Computed values

r²SCAN gives cubic ZnS (uniaxial ε_[110] = +2%, ε_⊥ = 0) a hole effective mass m_h* harmonically averaged over directions of 0.401 m0, a strain energy of 3.000 meV atom⁻¹ and a uniaxial stress (tension positive) of 2.609 GPa. As measured, unstrained ZnS (zincblende, F-43m) has a hole mass of 0.59 m_e (300 K).

revPBE+D3 predicts that zinc blende AlSb (uniaxial ε_[110] = +3%, ε_⊥ = 0) has a strain energy of 8.253 meV atom⁻¹ and a uniaxial stress (tension positive) of 2.871 GPa.

PET-OMAD-S (machine-learned potential) gives ordered CaTe0.5S0.5 [No. 123] a VRH shear modulus G of 30.56 GPa, a Hill Young's modulus E_H of 75.29 GPa, a highest Gamma-point phonon wavenumber of the calculated cell of 241.4 cm^-1, a mixing enthalpy with respect to Fm-3m CaS and Fm-3m CaTe of 111.6 meV atom⁻¹, a Poisson's ratio (Hill) of 0.232 and a polycrystalline P-wave velocity of 4.870 km/s.

GGA-PBEsol gives Li2AgGe [F-43m] an average volume per atom of 15 Å³/atom. In the lab, Li2AgGe (R-3m) shows a volume of 15.20 Å³/atom (150 K, diffraction).

GGA-PBEsol predicts that rock salt RbF [No. 225] has a theoretical energy gap of 5.6 eV. When it is measured, the optical gap is 9.5 eV (lowest absorption peak).

r²SCAN+SOC predicts that LaAuGe [No. 186] (ε_biax = +1.5% in the (0001) plane, all other strains zero) has a strain energy of 7.659 meV atom⁻¹ and a half-trace of the in-plane stress tensor (compression negative) of 3.357 GPa.

GGA-PBE predicts that LaRuSi [No. 129] (remark: doubtful: it includes the strain energy of another functional's geometry) has a heat of formation of -0.7 eV per atom.

GGA-PBE predicts that Be [No. 194] (under 6 GPa) has a mean density of states in a window of roughly ±0.2 eV centred on E_F of 0.058 states/eV per atom, a VRH shear modulus G of 170.4 GPa, a Hill Young's modulus E_H of 367.0 GPa, an elastic tensor component C11 of 353.1 GPa, an elastic tensor component C12 of 45.62 GPa and an elastic tensor component C13 of 20.52 GPa. As measured, Be (P63/mmc) at ambient pressure has a shear modulus of 147 GPa, a Young's modulus of 289 GPa (293 K) and a C11 of 292.3 GPa (single crystal, 298 K, adiabatic). As measured, Be (hcp, P63/mmc) at ambient pressure has a C12 of 26.7 GPa (single crystal) and a C13 of 14 GPa (single crystal).

GGA-PBE predicts that hexagonal diamond Si (uniaxial ε_[11-20] = +2.4%, ε_⊥ = 0) has a strain energy of 6.384 meV atom⁻¹ and a uniaxial stress (tension positive) of 4.091 GPa.

r²SCAN gives α-Ca an electron-phonon coupling constant λ of 0.124 and an electron mean free path at 300 K of 24.59 nm.

GGA-PBEsol gives ZrTi2C3 [Immm] (remark: without LO-TO splitting) an ω_max(Γ) of 665 cm^-1.

GGA-PBEsol gives SnSb [No. 107] a mean density of states in a window of roughly ±0.2 eV centred on E_F of 0.345 states/eV per atom, a Fermi-surface average of v_F of 12.47 10⁵ m/s, a Drude ħω_p (rms average over x, y and z) of 7.105 eV, an in-plane Drude plasma frequency of 8.419 eV, a Drude ħω_p (c-axis component) of 3.112 eV and a ρ_0λ averaged over transport directions of 13.23 10⁻¹⁶ Ω m².

MACE-MPA-0 (machine-learned potential) gives TaN [No. 194] a heat of formation of -1.0 eV per atom. As measured, TaN (hexagonal) has a formation enthalpy of -251 kJ/mol, or -1.3 eV/atom (298 K).

PET-OMAD-S (machine-learned potential) gives B2 RhAl [Pm-3m] (-0.5% uniaxial strain along [111]) an average volume per atom of 13 Å³/atom.

GGA-PBE predicts that rock salt NbC (under 7.5 GPa) has an elastic tensor component C44 of 173.2 GPa, a Poisson's ratio (Hill) of 0.233, a polycrystalline P-wave velocity of 8.858 km/s, a speed of sound (shear waves, polycrystal) of 5.226 km/s and a Debye temperature derived from elastic moduli of 775.4 K. Experimentally, NbC (Fm-3m) at ambient pressure has a Debye temperature of 790 K (calorimetric, T³ term of the low-temperature heat capacity). Experimentally, NbC (fcc, Fm-3m) at ambient pressure has a Poisson's ratio of 0.21. Experimentally, NbC (rock salt, Fm-3m) at ambient pressure has a C44 of 150 GPa (single crystal).

GGA-PBEsol predicts that rock-salt CsH [Fm-3m] has a unit-cell parameter a of 6.260 Å, a theoretical density of 3.627 g/cm3 and an avg. NN distance r_NN of 3.130 Å. In experiments on it, a = 6.389 Å (rock-salt) and the density is 3.41 g/cm³ (rock salt, X-ray density).